{"formula": "WC-type ZrS", "sg": "P-6m2", "case": "+1% biaxial strain in the (10-10) plane", "xc": "PET-OMAD-S (machine-learned potential)", "volume [Å³ per atom]": 17.5, "measured": "unstrained ZrS (P4/nmm): volume 19.88 Å³/atom (diffraction)"}
{"formula": "MgHf3N4", "sg": "Pm-3m", "xc": "HSE12s", "theoretical band gap [eV]": 0.00}
{"formula": "CsRb3TlBr5", "sg": "P1, no. 1", "xc": "DFT (LDA)", "theoretical band gap [eV]": 3.58}
{"formula": "ZnIn2SnN4", "sg": "I-42m", "xc": "DFT (LDA)", "formation energy [eV per atom]": -0.34}
{"formula": "NaLi4NBr2", "sg": "R-3m, no. 166", "xc": "MS-B86bl", "theoretical smallest direct gap [eV]": 1.933}
{"formula": "TiHfCN", "sg": "I-4m2, no. 119", "xc": "hybrid DFT (HSE06)", "theoretical band gap [eV]": 0.00}
{"formula": "ordered Sr0.5Ca0.5BiO3", "sg": "R3, no. 146", "case": "-1.5% biaxial strain parallel to (10-10)", "xc": "rev-vdW-DF2", "theoretical band gap [eV]": 1.78}
{"formula": "RhCuTe4", "sg": "P2/m, no. 10", "xc": "DFT (r2SCAN)", "density of states within about 0.4 eV of the Fermi level [states/eV per atom]": 0.326, "highest zone-centre vibration of the computed cell [cm⁻¹]": 224.2}